Calculated properties

* orthorhombic CdPbAs₂ (Amm2): PET-OMAD-S (machine-learned potential) bulk modulus 44 GPa
* orthorhombic ZnPb₄SeTe₄ (Imm2): MS1 (remark: doubtful: it includes the strain energy of another functional's geometry) formation energy -0.21 eV atom⁻¹
* tetragonal Sc₂Pt₈P (P4/mmm): DFT-PBEsol volume per atom 15.3 Å³ per atom
* tetragonal PdAu₆Al (I4/mmm): PET-OMat-S (machine-learned potential) (remark: without LO-TO splitting) highest Γ-point phonon frequency 194 1/cm
* trigonal In₅AlP₅As (P3m1): DFT-r2SCAN volume per atom 25.2 Å³ per atom
* Ge4Si5C3 (Pm), at 4 GPa: DFT-HSE06 volume per atom 15.4 Å³ per atom
* orthorhombic Nd₂Co₂Al (Immm), at 10 GPa: PBEsol+DMFT maximum dynamically screened moment of a d shell in the paramagnetic state 0.126 μB, largest instantaneous d-electron local moment 1.401 μB, QP mass enhancement 1.234
* orthorhombic In₃AlAs₄ (Cmmm): DFT-PBEsol electronic density of states near the Fermi level (within about 0.2 eV) 0.541 states/eV per atom
* rhombohedral PbSnO₃ (R3̄): DFT-PBEsol volume per atom 16.5 Å³ per atom; vs observed: PbSnO3 (Fd-3m): volume = 15.39 Å³/atom (diffraction)
* Ba3IrO6 (C2/m), -1.2% biaxial strain in the (010) plane: DFT-PBEsol magnetic moment 0.29 Bohr magnetons per atom
* monoclinic Ti₂VMoC₄ (C2/m): PET-OMat-S (machine-learned potential) (remark: without LO-TO splitting) highest Γ-point phonon frequency 721 1/cm
* AgGaP2Se6 (P-31c), -0.5% biaxial strain in the (0001) plane: rev-vdW-DF2 (remark: doubtful) mh* (harmonic average over directions) 0.982 m0